{"formula": "Ta3B4", "sg": "Immm", "case": "-1.2% biaxial strain in the (001) plane", "xc": "r2SCAN meta-GGA", "calculated bandgap energy [eV]": 0.00}
{"formula": "Cr4NiGaS8", "sg": "F-43m", "xc": "vdW-DF", "calculated bandgap energy [eV]": 0.00}
{"formula": "SrMnAs2", "sg": "I4/mmm", "case": "pressurized to 1.5 GPa", "xc": "HSE06 hybrid DFT", "calculated bandgap energy [eV]": 0.00}
{"formula": "Ca2Zr3O8", "sg": "C2/m", "xc": "HSE06 hybrid DFT", "calculated bandgap energy [eV]": 5.41}
{"formula": "MnPtSe4", "sg": "C2/m", "xc": "HSE06 hybrid DFT", "calculated bandgap energy [eV]": 0.00}
{"formula": "Ru2B3", "sg": "P63/mmc", "case": "pressurized to 15 GPa", "xc": "r2SCAN-L", "calculated bandgap energy [eV]": 0.00}
{"formula": "ordered Sn0.5Si6.5Pb", "sg": "P-42m", "case": "under biaxial strain of +2.4% in the (001) plane", "xc": "SG4", "calculated bandgap energy [eV]": 0.00}
{"formula": "BaAl2In2O7", "sg": "P63/m", "case": "pressurized to 4.5 GPa", "xc": "HSE06 hybrid DFT", "calculated bandgap energy [eV]": 4.92}
{"formula": "Bi2Se2Te", "sg": "R3m", "xc": "HSE06+D3", "calculated bandgap energy [eV]": 0.82, "observed": "Bi2Se2Te (alloy, R-3m): band gap 0.25 eV (ARPES at 10-80 K)"}
{"formula": "Y3PbC", "sg": "Pm-3m", "case": "-0.8% biaxial strain in the (110) plane", "xc": "r2SCAN meta-GGA", "calculated bandgap energy [eV]": 0.00}
{"formula": "Nb7Mo", "sg": "P4/mmm", "case": "-0.75% biaxial strain in the (110) plane", "xc": "MS-B86bl", "calculated bandgap energy [eV]": 0.00}
{"formula": "TaTi3C4", "sg": "Pm-3m", "case": "keeping the Hf3TaC4 lattice", "xc": "GGA-PBEsol", "calculated bandgap energy [eV]": 0.00}